With PBEsol, we obtain for InScO₃ (space group P3m1) ((112̄0)-plane biaxial strain: +2.4%, cell clamped out of plane) an energy relative to the unstrained cell of 12.14 meV/atom and a mean in-plane stress, positive in tension of 6.813 GPa. With r2SCAN+rVV10, we obtain for SbBN2 (space group Cmm2) a density of states within about 0.2 eV of the Fermi level of 0.319 states/eV per atom and a mean Fermi velocity of 4.462 10⁵ m/s. With r2SCAN, we obtain for HfZr₂AlN₄ (space group Pmm2) a formation energy of -1.74 eV/atom. With MACE-MPA-0+D3(BJ) (machine-learned potential), we obtain for SnSSe (space group P3m1) (on the lattice of GeSSe) a bulk modulus of 64 GPa. In experiments on CaSO4 (P6222), the formation enthalpy is -340.64 kcal/mol (α, soluble). With PW91, we obtain for CaSO₄ (space group P6₂22) (remark: doubtful: it includes the strain energy of another functional's geometry) a formation energy of -2.28 eV/atom. Experimentally, MgSiO3 (R-3) has a highest zone-centre phonon of 802 cm⁻¹ (powder, 293 K, Raman spectroscopy). Calculations on MgSiO₃ (space group Cm) with PBEsol (remark: without LO-TO splitting) yield a highest zone-center phonon frequency of 949 cm-1. With rVV10, we obtain for MnV (space group P6̄m2) a calculated band gap of 0.00 eV. With PBE, we obtain for TbCo₂Si (space group Pnma) a lattice constant a of 6.917 Å, a lattice constant b of 6.407 Å and a lattice constant c of 5.407 Å. Calculations on Na₃PS₄ (space group P4̄2₁c) (at a pressure of 3 GPa) with mBJ yield a calculated smallest direct gap of 3.164 eV. Calculations on a nanosheet of TiSn₃S₄Se₄ with PBE (remark: doubtful: the gap is so narrow that the bands may be crossed or inverted) yield a calculated band gap of 0.02 eV. Calculations on Hf₂ZrSe₄Te₂ (space group C2/m) ((100)-plane biaxial strain: +4.5%, cell clamped out of plane) with PBE+D3(BJ) yield an energy relative to the unstrained cell of 24.64 meV/atom and a mean in-plane stress, positive in tension of 3.211 GPa. With HSE03, we obtain for Bi₂RuFeO₆ (space group C2/m) (at a pressure of 1.5 GPa) a largest spin moment on one atom of 4.189 μB. With PBE, we obtain for Hf₂ZrAl (space group Pmm2) (+1.6% isotropic strain within the (010) plane) a volume of 21.4 Å³/atom. With r2SCAN+rVV10, we obtain for ZrPtSb2Br2 (space group Pm) a density of states within about 0.2 eV of the Fermi level of 0.351 states/eV per atom. With PBEsol, we obtain for YPtAl (space group P6̄2m) (remark: doubtful) a density of states within about 0.2 eV of the Fermi level of 0.727 states/eV per atom. Calculations on Ti₅SiN₈ (space group F4̄3m) with PBE yield a lowest optical phonon at the zone centre (negative if imaginary) of -226.0 cm⁻¹. Experimentally, BaTiO3 (P4mm) has an electron mass of 6.5 m_e. Calculations on cubic BaTiO₃ (space group Pm3̄m) with r2SCAN yield a mean electron effective mass of 0.64 m_e. When unstrained NiO (R-3m) is measured, the highest zone-centre phonon is 398.6 cm⁻¹ (295 K, infrared reflectivity). With SevenNet-l3i5 (machine-learned potential), we obtain for NiO (space group P4₂/mmc) (+1% [100] uniaxial strain) (remark: without LO-TO splitting) a highest zone-center phonon frequency of 449 cm-1. When unstrained Cu2ZnSnSe4 (I-42m) is measured, the volume is 22.93 Å³/atom (diffraction). Calculations on stannite Cu₂ZnSnSe₄ (+1.2% isotropic strain within the (001) plane) with PBE yield a volume of 24.2 Å³/atom. Measurements on unstrained CaMnBi2 (P4/nmm) find an ordered moment of 3.68 μB (single crystal, for Mn, 50 K, single-crystal neutron diffraction). Calculations on CaMnBi2 (space group P4/nmm) (-3% biaxial strain in the (110) plane, other dimensions held) with PBEsol yield a density of states within about 0.2 eV of the Fermi level of 0.389 states/eV per atom, a largest spin moment on one atom of 3.523 μB, an energy relative to the unstrained cell of 17.93 meV/atom and a mean in-plane stress, positive in tension of -3.710 GPa. With PBE, we obtain for Sc₂MnS₄Cl₂ (space group I4/mmm) a density of states within about 0.2 eV of the Fermi level of 0.529 states/eV per atom and a largest spin moment on one atom of 3.281 μB. Calculations on Zn4Ga7Al (space group Amm2) (on the lattice of Au4Ga7Al) with rSCAN yield a calculated band gap of 0.00 eV. Calculations on ordered Hf₀.₂₅Zr₀.₇₅S₂ (space group Pm) with PBE (remark: doubtful) yield a hole mass (harmonic mean over directions) of 0.576 m_e. Calculations on Sn₂Si₄C₃Ge₃ (space group Cm) (+2.4% isotropic strain within the (010) plane) with r2SCAN yield a lattice constant a of 19.56 Å, a lattice constant b of 3.524 Å, a lattice constant c of 6.165 Å, a density of 4.719 g/cm³, a mean distance to the nearest neighbour of 2.109 Å and a shortest distance from C to its first shell of neighbours of 1.925 Å. With r2SCAN, we obtain for TiSiO₄ (space group F4̄3m) (at a pressure of 6 GPa) a volume of 19.7 Å³/atom. Calculations on W₃Ag (space group P2/m) with MACE-MPA-0 (machine-learned potential) yield a bulk modulus of 229 GPa. Calculations on Mg₃Zn₄O₇ (space group R3m) (ordered R3m structure with 29% unlike-atom pairs) with rigid-ion Morse (force field) yield an elastic constant C44 of 29.71 GPa, a Poisson's ratio (Hill average) of 0.385, a longitudinal speed of sound in a polycrystal of 6.404 km/s, a transverse speed of sound in a polycrystal of 2.770 km/s and an elastic Debye temperature of 408.6 K. With GFN1-xTB (tight binding), we obtain for In₃PAs₂ (space group Imm2) a shear modulus (Hill average) of 17.28 GPa, a Young's modulus (Hill average) of 47.12 GPa, a Poisson's ratio (Hill average) of 0.363, a Vickers hardness (empirical estimate) of 2.609 GPa, a longitudinal speed of sound in a polycrystal of 3.905 km/s and a transverse speed of sound in a polycrystal of 1.808 km/s. Calculations on Ca₂ScVO₆ (space group I4/m) (-1% isotropic strain within the (001) plane) with r2SCAN+rVV10 yield an energy relative to the unstrained cell of 2.204 meV/atom and a mean in-plane stress, positive in tension of -3.169 GPa. Calculations on SiGe (space group I-4m2) (+3% uniaxial strain along [110], other dimensions held) with PBEsol yield an energy relative to the unstrained cell of 7.678 meV/atom and a uniaxial stress, positive in tension of 3.957 GPa. With RPBE, we obtain for Cs₂TlLaCl₆ (space group Fm3̄m) a mean electron effective mass of 4.96 m_e. Calculations on BaSrMn₂O₆ (space group P6̄m2) (-2.4% [11̄00] uniaxial strain) with r2SCAN (remark: not the ground state) yield a largest spin moment on one atom of 2.803 μB, an energy relative to the unstrained cell of 3.842 meV/atom and a uniaxial stress, positive in tension of -3.666 GPa.